First-principles data

r2SCAN meta-GGA predicts that Ti4CuZn5 [P4/mmm, No. 123] has a volume per atom of 14.8 Å³/atom. r2SCAN meta-GGA predicts that MoRh4Pt2 [P1, No. 1] has a volume per atom of 14.4 Å³/atom. r2SCAN meta-GGA predicts that Mn4SnSb3 [P-6m2, No. 187] has a volume per atom of 21.4 Å³/atom. r2SCAN meta-GGA gives ScNbPd2Sn2 [Pmn2_1, No. 31] a volume per atom of 20.6 Å³/atom. r2SCAN meta-GGA predicts that La2RhPd [Amm2, No. 38] has a volume per atom of 24.5 Å³/atom. r2SCAN meta-GGA predicts that Y2MgZn2 [P4/mbm] has a volume per atom of 23.3 Å³/atom. r2SCAN meta-GGA gives Pt2Zn3Al [Fd-3m, No. 227] a volume per atom of 15.3 Å³/atom. r2SCAN meta-GGA gives C15 ScCo2 a volume per atom of 13.7 Å³/atom. Experiment gives ScCo2 (Fd-3m) a volume of 13.63 Å³/atom (diffraction).